Simulation summary

The (11-20) facet of Pb5S3Se2 (R-3m) (6.3 Å slab) was studied in r²SCAN, where its electron affinity χ equals 4.23 eV.
The (100) facet of matlockite-type BaFI (11.5 Å slab) was studied in HSE06@PBE, where its electron affinity χ equals 1.25 eV.
Within rVV10, the (11-20) surface of InGaAlAs3 (P3m1) (6.2 Å film) is found to have an electron affinity χ of 4.78 eV.
Within r²SCAN, the (111) facet of diamond-cubic Ge (Fd-3m) (d_slab = 16.6 Å, hydrogen termination) is found to have an electron affinity χ of 4.09 eV.
Within HSE06@PBE, the (100) facet of In5P4As (Imm2) (4.2 Å slab) is found to have an electron affinity χ of 3.37 eV.
Within GGA-PBEsol, the (11-20) facet of B4 MgSe (8.4 Å slab) is found to have an electron affinity χ of 3.52 eV.
Within HSE06@PBE, the (010) facet of CdHg2Zn2Te5 (Cm) (4.4 Å slab) is found to have an electron affinity χ of 3.00 eV.
Within GGA-PBEsol, a 2D form of Bi2BrCl5 (remark: doubtful) is found to have an electron affinity χ of 4.25 eV.
The (100) facet of GeSc2Te4 (I-4m2) (8.9 Å slab) was studied in GGA-PBE, where its electron affinity χ equals 4.15 eV.
A 2D form of BiSb3Se3Te3 (Cm) (layer count 2) was studied in SCAN, where its electron affinity χ equals 4.73 eV.
Within HSE, a neutral Bi(Te) center in a sheet of Bi2Te2Se (in-plane strain ε_xx = ε_yy = -1%, 35 atoms per cell) (remark: doubtful) is found to have an electron affinity χ of 5.35 eV.
Within revPBE+D3(BJ), the (0001) facet of beta-Ge3N4 (7.7 Å slab) is found to have an electron affinity χ of 5.01 eV.
Within GGA-PBEsol, the (110) surface of AlSb (F-43m) (8.7 Å film) is found to have an electron affinity χ of 4.24 eV. When it is measured, the electron affinity is 3.65 eV (single crystal, (110) face, photoelectric threshold minus gap).
Within GGA-PBE, the (010) facet of GeSi3 (Pmn21) (d_slab = 7.8 Å, hydrogen termination) is found to have an electron affinity χ of 3.50 eV.
Within GGA-PBE, the (11-20) facet of ZnSiN2 (R3m) (6.2 Å slab) is found to have an electron affinity χ of 4.24 eV.
A sheet of Ge2SeTe (P21/m) (2 layers) was studied in LDA, where its electron affinity χ equals 3.69 eV.
The (001) facet of Mg6SiSn2 (Immm) (21.0 Å slab) was studied in TPSS, where its electron affinity χ equals 3.84 eV.
Within GGA-PBE, a sheet of PbBr2 (P-3m1) (1 layer) is found to have an electron affinity χ of 4.17 eV.
A sheet of WS2 (P63/mmc) (2 layers) was studied in HSE, where its electron affinity χ equals 3.73 eV. As measured, WS2 (R3m) has an electron affinity of 3.62 eV (film, 1 layer, inverse photoemission with UPS).
The (10-10) facet of w-InN (12.3 Å slab) was studied in r²SCAN, where its electron affinity χ equals 4.90 eV. Experiment gives InN (P63mc) an electron affinity of 5.8 eV (approximate value).
The (010) facet of In3P2As (Imm2) (12.8 Å slab) was studied in GGA-PBE, where its electron affinity χ equals 4.30 eV.
The (010) facet of α-LiBO2 (4.4 Å slab) was studied in r²SCAN, where its electron affinity χ equals 1.69 eV.
Within GGA-PBE, the (010) facet of YScInN3 (Imm2) (7.1 Å slab) is found to have an electron affinity χ of 2.69 eV.
A film with its surfaces parallel to the (110) planes of CdS (around 15 Å in thickness) was studied in GGA-PBE, where its electron affinity χ equals 4.56 eV.
Within GGA-PBE, the (11-20) surface of Cd2PCl (P3m1) (4.3 Å film) is found to have an electron affinity χ of 3.62 eV.
Within GGA-PBEsol, a sheet of BiSbSeTe2 (remark: doubtful) is found to have an electron affinity χ of 4.66 eV.
The (11-20) facet of WZ AlAs (6.1 Å slab) was studied in HSE, where its electron affinity χ equals 4.25 eV. Measurements on AlAs (F-43m) find an electron affinity of 3.5 eV (300 K).
Within GGA-PBE, the (010) facet of GeSiO4 (Pc) (7.1 Å slab) is found to have an electron affinity χ of 4.99 eV.
Within HSE, the (11-20) surface of wurtzite ZnS (P63mc) (7.6 Å film) is found to have an electron affinity χ of 2.93 eV. As measured, ZnS (zincblende, F-43m) has an electron affinity of 3.9 eV.
Within r²SCAN, the (010) facet of TiNbO4 (Pnc2) (9.3 Å slab) is found to have an electron affinity χ of 4.55 eV.
A 2D form of Sn2PtSSe5 (Cm) (layer count 2) was studied in GGA-PBE (remark: doubtful), where its electron affinity χ equals 4.62 eV.
Within PBEsol+D3, a sheet of In2TeSe (R3m) (2 layers) (remark: doubtful) is found to have an electron affinity χ of 4.42 eV.